Simulation summary

We ran r2SCAN+D3(BJ)-ATM on Hg3ZnSe2Te2 (Amm2) and found that its atomic volume is 30.2 Å^3/atom.
We ran r2SCAN meta-GGA on LaYMo2N6 (Amm2) and found that its atomic volume is 14.4 Å^3/atom.
We ran LAK on LaNiGa3 (I4mm) and found that its atomic volume is 19.6 Å^3/atom.
We ran DFT-LDA on PtMo2S3Se3 (P3m1) and found that its atomic volume is 18.4 Å^3/atom.
When BaAsF (Cmcm) (-2% isotropic strain within the (001) plane) is calculated with rev-vdW-DF2, the atomic volume is 23.4 Å^3/atom.
When LaOF (R-3m) is measured, the volume is 15.96 Å³/atom (diffraction). When cubic LaOF (F-43m) is calculated with DFT (PBEsol), the atomic volume is 15.4 Å^3/atom.
We ran PET-OMat-S+D3(BJ) (machine-learned potential) on Sb6S3Se2Te4 (Cm) (under 3 GPa) and found that its atomic volume is 26.3 Å^3/atom.
We ran rev-vdW-DF2 on Cs2Pt3Se4 (Fmmm) and found that its atomic volume is 29.6 Å^3/atom.
We ran DFT (PBEsol) on Mg2Zn3Se4Te (Imm2) and found that its atomic volume is 25.0 Å^3/atom.
When Ti2Mo2C3 (C2/m) (+1.5% isotropic strain within the (001) plane) is calculated with PET-OMat-S (machine-learned potential), the atomic volume is 11.7 Å^3/atom.
When ZrSnO4 (I41/amd) is calculated with WC, the atomic volume is 13.3 Å^3/atom.
When Y3RhZn2 (P4/mmm) is calculated with r2SCAN meta-GGA, the atomic volume is 21.7 Å^3/atom.